Computed values

Janus SnSSe (P3m1), -0.75% biaxial strain in the (0001) plane by PET-MAD-S 1.6+D3(BJ) (machine-learned potential) -> volume 24 Å³ per atom
NiCoSi4 (C2/m), under biaxial strain of +3% in the (001) plane by SevenNet-l3i5 (machine-learned potential) -> volume 13 Å³ per atom
Ga7N2As5 (R3m) by GFN1-xTB (tight binding) -> volume 21 Å³ per atom
VTaO5 (P2/m) by MACE-MPA-0 (machine-learned potential) -> volume 12 Å³ per atom; vs measured: VTaO5 (Pnma): volume = 16.19 Å³/atom (diffraction)
ZnSiN2 (P3m1), at 10 GPa by PET-OMAD-S (machine-learned potential) -> volume 10 Å³ per atom
SnZr2Ba3O9 (P4/mmm), at a pressure of 4 GPa by rigid-ion Morse (force field) -> volume 14 Å³ per atom
L12 Cu3Au (Pm-3m) by AM05 -> volume 13 Å³ per atom; vs measured: volume = 13.08 Å³/atom (diffraction)
ordered CdS0.5Se0.5 (Cm) by MACE-MPA-0+D3(BJ) (machine-learned potential) -> volume 27 Å³ per atom